Simulation summary

AlSb; DFT (PBE); volume per atom 30.1 Å³ per atom [measured: volume 28.86 Å³/atom (diffraction)]
NiAs-type LaI; DFT (PBEsol); DOS within ~0.2 eV of E_F 0.565 states/eV per atom; average Fermi velocity 3.823 10⁵ m/s; directionally averaged bare plasma frequency 2.984 eV; unscreened plasma energy in the basal plane 3.326 eV; ω_p ∥ c 2.143 eV; direction-averaged resistivity scaling figure of merit (ρ_0λ) 26.24 10⁻¹⁶ Ω m²
Au (space group I4/mmm); WC; bulk resistivity × MFP, basal plane 8.348 10⁻¹⁶ Ω m²; ρ_0 × λ (∥ c) 8.501 10⁻¹⁶ Ω m²
B2NAs (space group P-4m2), uniaxial [110] strain of +3%, laterally clamped; revTPSS; strain energy 9.438 meV atom⁻¹; applied uniaxial stress (σ > 0 for tension) 10.69 GPa
clausthalite (PbSe); DFT (PBE); volume per atom 30.3 Å³ per atom [measured: volume 28.45 Å³/atom (120 K, diffraction)]
cubic ReO3 (space group Pm-3m), biaxially strained by +2.4% in the (001) plane; DFT (PBE); volume per atom 14.1 Å³ per atom [measured: unstrained ReO3 (Pm-3m): volume 13.02 Å³/atom (diffraction)]
ZnSe, biaxially strained by +1% in the (001) plane; HSE06@PBE; computed VBM–CBM gap 2.30 eV [measured: unstrained ZnSe (F-43m): band gap 2.8 eV (bulk)]
rocksalt BaSe, -1% axial strain in the [111] direction; LDA+SOC; volume per atom 34.0 Å³ per atom [measured: unstrained BaSe (Fm-3m): volume 35.94 Å³/atom (diffraction)]
ordered In0.75Ga0.25As (space group P-4m2), lattice parameters set to In3GaP4 values; HSEsol; computed VBM–CBM gap 1.13 eV [measured: unstrained In0.75Ga0.25As (alloy, F-43m): band gap 0.57 eV (13 K, photoluminescence)]
TiWMoNi (space group F-43m); r2SCAN meta-GGA; DOS within ~0.2 eV of E_F 1.219 states/eV per atom; average Fermi velocity 2.746 10⁵ m/s; G_H 79.81 GPa; E_VRH 214.3 GPa; C11 305.5 GPa; C12 188.3 GPa
IrCuAl3 (space group P3m1); r2SCAN meta-GGA; bulk resistivity × MFP, basal plane 13.95 10⁻¹⁶ Ω m²; ρ_0 × λ (∥ c) 28.23 10⁻¹⁶ Ω m²; Voigt-Reuss-Hill Poisson ratio ν_VRH 0.254; aggregate compressional wave velocity V_P 5.937 km s⁻¹; S-wave velocity of the polycrystalline material 3.410 km s⁻¹; Θ_D (elastic) 454.8 K
willemite-II Si3N4; non-SCC DFTB (tight binding); E − E(P63/m) 18.68 meV atom⁻¹
B2 RuAl (space group Pm-3m), +2.4% biaxial strain in the (001) plane; DFT (PBEsol); volume per atom 13.5 Å³ per atom [measured: unstrained RuAl (Pm-3m): volume 13.39 Å³/atom (diffraction)]
In2NP (space group R3m); PET-OMAD-S (machine-learned potential) (remark: without LO-TO splitting); highest optical phonon frequency at Γ 487 cm⁻¹
CsRb3H4 (space group Pm-3m); PBE+D4; direction-averaged hole mass m_h (harmonic mean) 0.782 m₀; G_H 9.01 GPa; E_VRH 21.48 GPa; energy relative to the composition-weighted average of CsH and RbH in their Fm-3m forms 10.86 meV atom⁻¹; Voigt-Reuss-Hill Poisson ratio ν_VRH 0.191; aggregate compressional wave velocity V_P 2.847 km s⁻¹
NaNCO (space group R3m), biaxially strained by +2.4% in the (0001) plane; DFT (PBEsol); incompressibility 23 GPa
HfTiC (space group Cmmm); DFT (PBEsol); a-axis lattice constant 7.003 Å; b-axis lattice constant 7.639 Å; c lattice constant 3.228 Å; theoretical density 9.169 g/cm^3; mean nearest-neighbour distance 2.160 Å
ordered MoAs0.5P0.5 (space group P-6m2); r2SCAN meta-GGA; frequency of the lowest Γ-point optical mode (negative values denote imaginary frequencies) 191.8 cm⁻¹; ab-plane electron-phonon resistivity at 300 K 15.59 micro-ohm cm; ρ_c (phonon-limited, 300 K) 10.59 micro-ohm cm; e-ph coupling constant 0.285; 300 K electron mean free path 8.951 nm
calcite-type ScBO3; DFT (PBEsol); volume per atom 10.0 Å³ per atom [measured: volume 9.93 Å³/atom (diffraction)]
TiTaCu2 (space group Pmmm); PET-OMat-S (machine-learned potential); G_H 39.61 GPa; E_VRH 108.6 GPa; Voigt-Reuss-Hill Poisson ratio ν_VRH 0.370; aggregate compressional wave velocity V_P 4.375 km s⁻¹; S-wave velocity of the polycrystalline material 1.984 km s⁻¹; Θ_D (elastic) 272.0 K
YGaN2 (space group P3m1); DFT (PBEsol) (remark: doubtful); direction-averaged hole mass m_h (harmonic mean) 1.696 m₀
ordered Nb0.5Ta0.5Mo (space group Cmmm); DFT (PBEsol); incompressibility 238 GPa
CdAu3 (space group Pm-3m); DFT (PBEsol); incompressibility 148 GPa
L12 ScPt3 (space group Pm-3m); DFT (PBEsol); room-temperature resistivity 15.0 micro-ohm cm